| Crystal | Space group | Functional | Result | experimental value |
|---|---|---|---|---|
| Ba6F26Mg7 | #71 | r2SCAN | computed smallest valence-to-conduction band separation at the same k-point 8.07 eV | - |
| Ag23F8KS8 | #1 | HSE06 | computed smallest valence-to-conduction band separation at the same k-point 1.25 eV | - |
| C2H6O2Se | C2/c | HSE06 | computed smallest valence-to-conduction band separation at the same k-point 4.65 eV; computed energy gap including spin-orbit interaction 4.58 eV | - |
| SiTe4Tl2Zn | #121 | HSE06 | computed smallest valence-to-conduction band separation at the same k-point 1.00 eV; computed energy gap including spin-orbit interaction 0.74 eV | - |
| BaN2Th | #194 | HSE06 | computed smallest valence-to-conduction band separation at the same k-point 1.50 eV; computed energy gap including spin-orbit interaction 1.17 eV | - |
| Bi4Sb2Se3 | #164 | HSE06 | computed smallest valence-to-conduction band separation at the same k-point 0.75 eV; computed energy gap including spin-orbit interaction 0.00 eV | - |
| MgSeTeZn | #160 | HSE06 | computed smallest valence-to-conduction band separation at the same k-point 2.45 eV; crystallographic density Dx 4.41 g/cm³; formation energy ΔEcp relative to the most competing phases 26 meV atom⁻¹ | - |
| SrCaHf2O6 | Imm2 | HSE06 | computed smallest valence-to-conduction band separation at the same k-point 5.76 eV | - |
| N3VZn2 | #36 | HSE06 | computed smallest valence-to-conduction band separation at the same k-point 2.52 eV | N3VZn2 (alloy, P63mc): band gap = 2.15 eV (film, optical transmittance edge) |
| BaCu2SnS4 (copper barium tin sulfide) | #152 | r2SCAN | computed smallest valence-to-conduction band separation at the same k-point 0.76 eV | band gap = 1.96 eV (powder) |
| ludwigite-type BGaNi2O5 | - | r2SCAN+U | computed smallest valence-to-conduction band separation at the same k-point 3.61 eV; computed energy gap including spin-orbit interaction 3.56 eV | - |
| GdO(NO3) | Aem2 | HSE06 | computed smallest valence-to-conduction band separation at the same k-point 4.86 eV | - |
| AgCl4Li | #15 | HSE06 | computed smallest valence-to-conduction band separation at the same k-point 1.81 eV | - |
| Hf2TiO6 | P42/mnm | HSE06 | computed smallest valence-to-conduction band separation at the same k-point 4.38 eV | - |
| Cu2Ga2S3Te | #5 | HSE06 | computed smallest valence-to-conduction band separation at the same k-point 1.77 eV | - |
| OSeSr2 | #129 | HSE06 | computed smallest valence-to-conduction band separation at the same k-point 3.42 eV | - |
| LuAlO3 | Pnma | HSE06 | computed smallest valence-to-conduction band separation at the same k-point 7.76 eV; computed energy gap including spin-orbit interaction 7.72 eV | - |
| FeLaO6Te | #163 | HSE06 | computed smallest valence-to-conduction band separation at the same k-point 3.86 eV; crystallographic density Dx 5.71 g/cm³; formation energy ΔEcp relative to the most competing phases -35 meV atom⁻¹ | - |
| Ba2OTe | P4/nmm | HSE06 | computed smallest valence-to-conduction band separation at the same k-point 2.61 eV; computed energy gap including spin-orbit interaction 2.37 eV | optical gap = 3.0 eV (approximate value), optical gap = 2.93 eV (for light polarised perpendicular to c, at an unstated temperature, by optical absorption, on a thin flake of a single crystal) |
| Na4TiO4 (sodium orthotitanate) | #2 | HSE06 | computed smallest valence-to-conduction band separation at the same k-point 4.98 eV; crystallographic density Dx 2.68 g/cm³; formation energy ΔEcp relative to the most competing phases -63 meV atom⁻¹ | - |
| CuIn2LiSe4 | #82 | HSE06+D3 | computed smallest valence-to-conduction band separation at the same k-point 1.72 eV; computed energy gap including spin-orbit interaction 1.62 eV; crystallographic density Dx 5.29 g/cm³; formation energy ΔEcp relative to the most competing phases 3 meV atom⁻¹ | CuIn2LiSe4 (alloy, I-42d): band gap = 1.5 eV |
| MnSiO3 (manganese metasilicate) | #15 | HSE06 | computed smallest valence-to-conduction band separation at the same k-point 4.19 eV | - |
| CaSn4Te5 | #166 | HSE06 | computed smallest valence-to-conduction band separation at the same k-point 0.58 eV; computed energy gap including spin-orbit interaction 0.36 eV | - |
| AuLaRaS3 | #63 | HSE06 | computed smallest valence-to-conduction band separation at the same k-point 2.60 eV | - |